Computed values

HSE run on ZnSiN2 in R3m finished: theoretical direct band gap = 2.019 eV
HISS+SOC run on CuMgTeF in P4/nmm finished: theoretical direct band gap = 1.452 eV
DSH run on B2AsSb in P-4m2 finished: theoretical direct band gap = 1.413 eV
r²SCAN run on ScGeIO6 in P312 finished: theoretical direct band gap = 1.759 eV
HSE run on YAlPAs in R3m finished: theoretical direct band gap = 2.204 eV, m_h* (harmonic average over directions) = 0.362 mₑ
DFT-LDA run on TlLiS in P3m1 finished: theoretical direct band gap = 1.729 eV
DD-PBE0 run on Zn2STe in P-4m2 finished: theoretical direct band gap = 1.784 eV
HSE run on Ga2In5P3As4 in R3m finished: theoretical direct band gap = 0.622 eV, m_h* (harmonic average over directions) = 0.148 mₑ
HSE run on AlSc2YN4 in R-3m finished: theoretical direct band gap = 2.352 eV
HSE run on reidite (zirconium silicate) in I41/a, (001) biaxial strain, ε_∥ = +2.4%, ε_⊥ = 0 finished: theoretical direct band gap = 5.845 eV, ΔE vs. the undeformed cell = 21.81 meV/atom, mean biaxial stress (tension positive) = 14.12 GPa
QSGW run on alpha-quartz GeO2 in P3121, +6.75% shear strain between [1-100] and [11-20] finished: theoretical direct band gap = 7.818 eV [observed: unstrained GeO2 (hexagonal, quartz type, P3121): band gap = 6.6 eV]
TASK run on AlScYN3 in P3m1, under uniaxial strain of +0.8% in the [1-100] direction finished: theoretical direct band gap = 2.378 eV
M06-2X run on AlTlPAs in P3m1 finished: theoretical direct band gap = 2.615 eV
GW (G0W0@HSE06) run on InCd2AgS4 in I-42m, pressurized to 3 GPa finished: theoretical direct band gap = 2.059 eV
r²SCAN run on HgF2 in Pnma, +1% uniaxial strain along [100] finished: theoretical direct band gap = 1.352 eV
r²SCAN run on ZnCd4Mg2Se7 in R3m finished: theoretical direct band gap = 1.426 eV
HSE run on chalcopyrite CdGeAs2 in I-42d, +1.2% shear strain between [001] and [110] finished: theoretical direct band gap = 0.466 eV, ΔE vs. the undeformed cell = 0.515 meV/atom, shearing stress (τ) = 0.539 GPa [observed: unstrained CdGeAs2 (I-42d): band gap = 0.53 eV]
DD-r2SCANH run on LaScO3 (lanthanum scandate) in R3c, at the lattice parameters of YScO3 finished: theoretical direct band gap = 6.955 eV [observed: unstrained LaScO3 (Pnma): band gap = 6.0 eV (onset of optical conductivity)]
GW (G0W0@HSE06) run on ScTaO4 in I41md, on the lattice of IrTaO4 finished: theoretical direct band gap = 5.663 eV
HSE run on ZnMg5Te6 in P-31m, +2% [0001] uniaxial strain, lateral dimensions fixed finished: theoretical direct band gap = 0.623 eV, ΔE vs. the undeformed cell = 3.136 meV/atom, tension-positive uniaxial stress = 1.929 GPa
DD-r2SCANH run on ScSb2Se2S2Br in C2/m, under uniaxial strain of +2% in the [010] direction finished: theoretical direct band gap = 2.002 eV
r²SCAN run on chalcopyrite copper indium diselenide in I-42d, under uniaxial strain of +0.8% in the [110] direction (remark: doubtful: the gap is so narrow that the bands may be crossed or inverted) finished: theoretical direct band gap = 0.023 eV [observed: unstrained CuInSe2 (chalcopyrite, I-42d): band gap = 1.0 eV (298 K)]
GGA-PBEsol run on AgNa4I5 in Immm finished: theoretical direct band gap = 2.365 eV
MVS run on NbYMg2O6 in R3 finished: theoretical direct band gap = 4.425 eV